{"compound": "γ-GaSe", "method": "rVV10", "energy of formation [eV/atom]": -0.56, "lab value": "GaSe (phase not stated): formation enthalpy -35 kcal/mol, or -0.759 eV/atom (298 K, combustion calorimetry)"}
{"compound": "monoclinic GaAuS3", "space_group": "#9", "method": "DFT-PBEsol", "energy of formation [eV/atom]": -0.30}
{"compound": "SiGe3O8", "space_group": "P-4m2", "method": "SevenNet-0 (machine-learned potential)", "energy of formation [eV/atom]": -1.86}
{"compound": "trigonal HgAs2O6", "space_group": "#162", "method": "DFT-PBE", "energy of formation [eV/atom]": -1.00}
{"compound": "rhombohedral PtCoOSe", "space_group": "#160", "method": "DFT-PBEsol", "energy of formation [eV/atom]": -0.34}
{"compound": "monoclinic GaAl5As5P", "space_group": "#8", "method": "DFT-r2SCAN", "remark": "doubtful: it includes the strain energy of another functional's geometry", "energy of formation [eV/atom]": -0.27}
{"compound": "RuNiAl4", "space_group": "R-3m", "method": "DFT (LDA)", "remark": "doubtful: it includes the strain energy of another functional's geometry", "energy of formation [eV/atom]": -0.38}
{"compound": "Mg6GaAl3O12", "space_group": "Cm", "method": "DFT-PBE", "energy of formation [eV/atom]": -2.58}
{"compound": "monoclinic Cd3SeTe2", "space_group": "#8", "method": "DFT (LDA)", "remark": "doubtful: it includes the strain energy of another functional's geometry", "energy of formation [eV/atom]": -0.39}
{"compound": "monoclinic GaAl2As2P", "space_group": "#8", "method": "MS2", "remark": "doubtful: it includes the strain energy of another functional's geometry", "energy of formation [eV/atom]": -0.55}
{"compound": "trigonal Al8AsP7", "space_group": "#156", "method": "DFT-PBEsol", "energy of formation [eV/atom]": -0.55}
{"compound": "trigonal Hf2ZrCN2", "space_group": "#164", "method": "r2SCAN+rVV10", "remark": "doubtful: it includes the strain energy of another functional's geometry", "energy of formation [eV/atom]": -1.82}
{"compound": "monoclinic Ge2SnN4", "space_group": "#6", "method": "optB88-vdW", "remark": "doubtful: it includes the strain energy of another functional's geometry", "energy of formation [eV/atom]": 0.04}
{"compound": "AlN", "space_group": "F-43m", "method": "DFT-r2SCAN", "energy of formation [eV/atom]": -1.67, "lab value": "AlN (P63mc): formation enthalpy -318 kJ/mol, or -1.65 eV/atom (298 K, Kubaschewski thermochemical tables)"}
{"compound": "thenardite (Na2SO4)", "method": "DFT (LDA)", "remark": "doubtful: it includes the strain energy of another functional's geometry", "energy of formation [eV/atom]": -2.04, "lab value": "formation enthalpy -1387.1 kJ/mol (298.15 K)"}
{"compound": "SnSiGe2", "space_group": "Pm", "method": "r2SCAN+SOC", "remark": "doubtful: it includes the strain energy of another functional's geometry", "energy of formation [eV/atom]": 0.07}
{"compound": "GaBAl6P8", "space_group": "P1", "method": "DFT-PBEsol", "energy of formation [eV/atom]": -0.45}
{"compound": "hexagonal EuAu5", "space_group": "#191", "method": "DFT-PBEsol", "energy of formation [eV/atom]": -0.44}
{"compound": "monoclinic Si2CGe", "space_group": "#8", "method": "DFT (LDA)", "remark": "doubtful: it includes the strain energy of another functional's geometry", "energy of formation [eV/atom]": 0.17}
{"compound": "cubic Hf6Ni16Ge7", "space_group": "#225", "method": "DFT-PBEsol", "energy of formation [eV/atom]": -0.66}
{"compound": "tetragonal Nb2Cr2CN", "space_group": "#99", "method": "SevenNet-0 (machine-learned potential)", "energy of formation [eV/atom]": -0.58}
{"compound": "ε-CoSi", "method": "DFT (LDA)", "remark": "doubtful: it includes the strain energy of another functional's geometry", "energy of formation [eV/atom]": -0.63, "lab value": "formation enthalpy -100 kJ/mol (298 K)"}
{"compound": "Ti2MoWGe4Si4", "space_group": "C2", "method": "DFT-PBE", "remark": "doubtful: it includes the strain energy of another functional's geometry", "energy of formation [eV/atom]": -0.29}
{"compound": "cubic Li2AgPd", "space_group": "#225", "method": "PET-OMat-S (machine-learned potential)", "energy of formation [eV/atom]": -0.35}